formula & space group & case & experimental value & functional & remark & result \\
\hline
junction between Al$_{0.5625}$In$_{0.4375}$P and GaAs grown on GaAs(001) & - & - & - & HSE06+SOC & - & CBO (GaAs relative to Al0.5625In0.4375P) -0.150 eV \\
hexagonal LaBr$_{3}$ & P6$_{3}$/m, no. 176 & based on the r²SCAN-rVV10 crystal structure & band gap = 5.9 eV & HLE17 & - & computed smallest valence-to-conduction band separation at the same k-point 2.04 eV \\
P-4m2 AlInP2(001) [zincblende (100)] on F-43m AlAs(100), fit 2 & - & - & - & HSE06 & not checked against measurements & CBO (AlInP$_{2}$ relative to AlAs) 0.09 eV \\
Ga$_{2}$Zn$_{8}$Ir & C2/m, no. 12 & 193Ir Mössbauer parameters & - & r2SCAN & - & Ir quadrupole splitting 1.82 mm/s; EFG V$_{zz}$ (Ir) 11.5 ×10²¹ V/m²; quadrupole asymmetry parameter for iridium 0.39 \\
anatase (TiO$_{2}$) & - & Al in an interstitial position, in the growth regime where the defect forms most readily & - & r2SCAN with HSE06 band edges & further charges may be stable & formation energy at the VBM for charge state 0 0.73 eV \\
Ag2SnTeS2 & Imm2 & - & - & r2SCAN+rVV10 and r2SCAN & - & polaronic hole mass 0.34 m₀ \\
ZnCdMg$_{6}$O$_{8}$ & P4/mmm, no. 123 & - & - & r2SCAN+SOC & - & intrinsic charge-carrier density (n$_{i}$, 900 K) 1.5e+14 cm⁻³ \\
CrInTe$_{2}$ & R3m, no. 160 & - & - & r2SCAN+SOC & - & In orbital magnetic moment (spin quantization axis along c) -0.004 μB; Cr orbital magnetic moment (spin quantization axis along c) 0.028 μB; indium orbital moment m$_{orb}$ for S ∥ a 0.000 μB; chromium orbital moment m$_{orb}$ for S ∥ a 0.016 μB \\
MgP$_{4}$O$_{11}$ & P2$_{1}$/c, no. 14 & hole transport & - & r2SCAN+SOC & The holes are so heavy that they may hop rather than move in bands, which the calculation assumes & maximum PF/τ at 300 K 11 ×10¹⁰ W/(m K² s); maximum PF/τ at 600 K 14 ×10¹⁰ W/(m K² s); maximum PF/τ at 900 K 13 ×10¹⁰ W/(m K² s) \\
AuTa$_{2}$ & Fmmm, no. 69 & - & - & r2SCAN & - & quadrupole asymmetry parameter for tantalum 0.29; EFG V$_{zz}$ (Au) -26.7 ×10²¹ V/m²; quadrupole asymmetry parameter for gold 0.46 \\
SrPd$_{2}$ (110) on a HgPo (110) substrate & - & - & - & r2SCAN+rVV10 & the work of separation and contact potential missed their lab checks & ΔΦ (SrPd$_{2}$ relative to HgPo) -1.56 eV \\
Nb$_{4}$CsBr$_{11}$ & Pmma, no. 51 & O-for-Br substitution, 4j site at (0.09, 0.5, 0.22) & - & r2SCAN+rVV10 with HSE06 band edges & - & transition level ε(1-/0) measured from the VBM 0.75 eV; transition level ε(1-/0) measured down from the CBM 0.34 eV \\